orthorhombic Nb$_{3}$CrN$_{4}$ (Imm2, orthorhombic), -1% biaxial strain in the (010) plane
functional: RPBE
remark: doubtful: it includes the strain energy of another functional's geometry
energy relative to the unstrained cell: 18.40 meV/atom

Al7N2P3As2 (Cm), at 3 GPa
functional: DFT-PBEsol
lattice constant a: 12.05 Å
lattice constant b: 3.657 Å
lattice constant c: 10.79 Å
density: 3.216 g/cm³
mean distance to the nearest neighbour: 2.155 Å
shortest distance from Al to its first shell of neighbours: 1.898 Å

orthorhombic TiTaNbCo$_{9}$ (Amm2, orthorhombic), +2% uniaxial strain along [100]
functional: DFT-PBE
remark: doubtful: the cells may be in different spin or electronic states, so their differences needn't come from the stated change
net magnetic moment: 0.49 μB/atom

B3 MgO
functional: DFT-PBEsol
remark: without LO-TO splitting
highest zone-center phonon frequency: 500 cm-1
experiment: MgO (rocksalt, Fm-3m): highest zone-centre phonon = 401 cm⁻¹ (powder, IR absorption)